compound & space group & system & functional & remark & result & experiment \\
\hline
NiCu & P-3m1 & - & PBEsol & - & density of states within about 0.2 eV of the Fermi level 1.127 states/eV per atom; mean Fermi velocity 2.613 10⁵ m/s; spin polarisation near the Fermi level -61.80 %; largest spin moment on one atom 0.420 μB; Drude plasma energy (mean over directions) 5.462 eV; Drude plasma energy (in the basal plane) 5.774 eV & - \\
Zr2Ti2NbN5 & Immm & +1.5% biaxial strain in the (100) plane & r2SCAN & - & density of states within about 0.2 eV of the Fermi level 0.393 states/eV per atom; mean in-plane stress, positive in tension 7.711 GPa & - \\
TiTe2 & - & sheet & PBE & - & density of states within about 0.2 eV of the Fermi level 0.447 states/eV per atom & - \\
tetragonal Nb$_{2}$CN & P4/mmm, tetragonal & - & LAK & - & density of states within about 0.2 eV of the Fermi level 0.456 states/eV per atom; mean Fermi velocity 7.705 10⁵ m/s & - \\
hexagonal PtSi (platinum silicide) & P6$_{3}$mc, hexagonal & - & PBE & - & density of states within about 0.2 eV of the Fermi level 0.310 states/eV per atom; mean Fermi velocity 9.595 10⁵ m/s; shear modulus (Hill average) 9.68 GPa; Young's modulus (Hill average) 28.14 GPa; energy relative to the Pnma structure 271.1 meV/atom; Poisson's ratio (Hill average) 0.454 & - \\
cubic CdMgAuSn & F-43m, cubic & - & LDA (VWN) & - & density of states within about 0.2 eV of the Fermi level 0.470 states/eV per atom; mean Fermi velocity 10.21 10⁵ m/s & - \\
TaWN & P3m1 & - & PBEsol & - & density of states within about 0.2 eV of the Fermi level 0.580 states/eV per atom; mean Fermi velocity 6.253 10⁵ m/s & - \\
orthorhombic Ag$_{2}$CuIn & Pmm2, orthorhombic & - & PBE & - & density of states within about 0.2 eV of the Fermi level 0.323 states/eV per atom & - \\
tetragonal TaVS$_{5}$ & I4mm, tetragonal & at 0.5 GPa & PBE & - & density of states within about 0.2 eV of the Fermi level 0.593 states/eV per atom & - \\
B2 nickel monoaluminide & Pm-3m, cubic & -2% uniaxial strain along [111] & PBEsol & - & density of states within about 0.2 eV of the Fermi level 0.401 states/eV per atom; mean Fermi velocity 7.495 10⁵ m/s; energy relative to the unstrained cell 4.893 meV/atom; uniaxial stress, positive in tension -6.783 GPa & - \\
Mn2SeTe & P-6m2 & -2.4% biaxial strain in the (0001) plane & PBEsol & doubtful & density of states within about 0.2 eV of the Fermi level 0.144 states/eV per atom & - \\
monoclinic Pd$_{3}$Ni$_{5}$ & P2/m, monoclinic & +1.5% shear strain between [100] and [010] & PBEsol & - & density of states within about 0.2 eV of the Fermi level 1.601 states/eV per atom; spin polarisation near the Fermi level -75.59 %; largest spin moment on one atom 0.772 μB; energy relative to the unstrained cell 0.902 meV/atom; shear stress 1.583 GPa & - \\
trigonal Pt$_{3}$Se$_{4}$Te$_{2}$ & P-3m1, trigonal & - & rev-vdW-DF2 & doubtful & density of states within about 0.2 eV of the Fermi level 0.305 states/eV per atom & - \\
RhNiAl2 & P4/mmm & -1.2% uniaxial strain along [001] & PBE & - & density of states within about 0.2 eV of the Fermi level 0.450 states/eV per atom; mean Fermi velocity 4.345 10⁵ m/s; energy relative to the unstrained cell 0.850 meV/atom; uniaxial stress, positive in tension -1.292 GPa & - \\
NiAs-type CrSb & P63/mmc & at 10 GPa & r2SCAN+rVV10 & - & density of states within about 0.2 eV of the Fermi level 0.435 states/eV per atom; spin polarisation near the Fermi level 26.46 %; largest spin moment on one atom 2.870 μB & CrSb (P63/mmc) at ambient pressure: ordered moment = 2.7 μB (for Cr, 298 K, neutron diffraction) \\
cubic ScAuCdAl & F-43m, cubic & - & r2SCAN & - & density of states within about 0.2 eV of the Fermi level 0.304 states/eV per atom; mean Fermi velocity 7.958 10⁵ m/s & - \\
tetragonal Ti$_{4}$Cu$_{5}$Ni & P4/mmm, tetragonal & - & optB88-vdW & - & density of states within about 0.2 eV of the Fermi level 1.041 states/eV per atom; spin polarisation near the Fermi level 3.79 % & - \\
MoCoNiSi3 & R3m & - & r2SCAN & - & density of states within about 0.2 eV of the Fermi level 0.626 states/eV per atom & - \\
monoclinic TiInN$_{2}$ & C2/m, monoclinic & +1% uniaxial strain along [010] & LAK & - & density of states within about 0.2 eV of the Fermi level 0.398 states/eV per atom & - \\
1T-tantalum diselenide & - & -0.75% biaxial strain in the (0001) plane & rev-vdW-DF2 & - & density of states within about 0.2 eV of the Fermi level 0.508 states/eV per atom; mean Fermi velocity 5.334 10⁵ m/s; energy relative to the unstrained cell 1.057 meV/atom; mean in-plane stress, positive in tension -1.128 GPa & - \\
ErNi4Ag & F-43m & - & r2SCAN & doubtful & density of states within about 0.2 eV of the Fermi level 0.770 states/eV per atom; spin polarisation near the Fermi level -54.77 % & - \\
trigonal TiSSe & P3m1, trigonal & - & PBE+D3(BJ) & - & density of states within about 0.2 eV of the Fermi level 0.252 states/eV per atom; mean Fermi velocity 3.672 10⁵ m/s & - \\
orthorhombic PtAl$_{4}$ & Ccce, orthorhombic & - & LDA & - & density of states within about 0.2 eV of the Fermi level 0.384 states/eV per atom & - \\
fluorite-type PtGa$_{2}$ & - & +1.6% biaxial strain in the (001) plane, other dimensions held & vdW-DF-cx & - & density of states within about 0.2 eV of the Fermi level 0.445 states/eV per atom; mean Fermi velocity 9.391 10⁵ m/s; energy relative to the unstrained cell 7.319 meV/atom; mean in-plane stress, positive in tension 3.919 GPa & - \\
Ta3TiC4 & Cmmm & - & r2SCAN & - & density of states within about 0.2 eV of the Fermi level 0.304 states/eV per atom & - \\
MgCu2VO4 & P-6m2 & - & PBE & doubtful & density of states within about 0.2 eV of the Fermi level 0.207 states/eV per atom & - \\
NbV2Si6 & C222 & - & LDA (VWN) & - & density of states within about 0.2 eV of the Fermi level 0.490 states/eV per atom & - \\
monoclinic CrFeB$_{8}$ & P2/m, monoclinic & - & SCAN & doubtful & density of states within about 0.2 eV of the Fermi level 0.103 states/eV per atom & - \\
hexagonal Mn$_{4}$InAlC$_{2}$ & P-6m2, hexagonal & on the lattice of Ti4InAlC2 & PBEsol & - & density of states within about 0.2 eV of the Fermi level 0.475 states/eV per atom; spin polarisation near the Fermi level -26.01 %; largest spin moment on one atom 2.572 μB & - \\
orthorhombic GdLaRu$_{4}$Si$_{4}$ & Cmmm, orthorhombic & -0.5% biaxial strain in the (010) plane & r2SCAN & - & density of states within about 0.2 eV of the Fermi level 0.480 states/eV per atom; spin polarisation near the Fermi level -2.76 %; largest spin moment on one atom 6.826 μB & - \\
trigonal Sn$_{3}$SiC$_{2}$ & P3m1, trigonal & - & PBEsol & - & density of states within about 0.2 eV of the Fermi level 0.321 states/eV per atom & - \\
T′-praseodymium cuprate & - & at 7.5 GPa & PBE & - & density of states within about 0.2 eV of the Fermi level 1.647 states/eV per atom; spin polarisation near the Fermi level 95.53 %; largest spin moment on one atom 1.690 μB & Pr2CuO4 (I4/mmm) at ambient pressure: ordered moment = 0.4 μB (for Cu, neutron diffraction) \\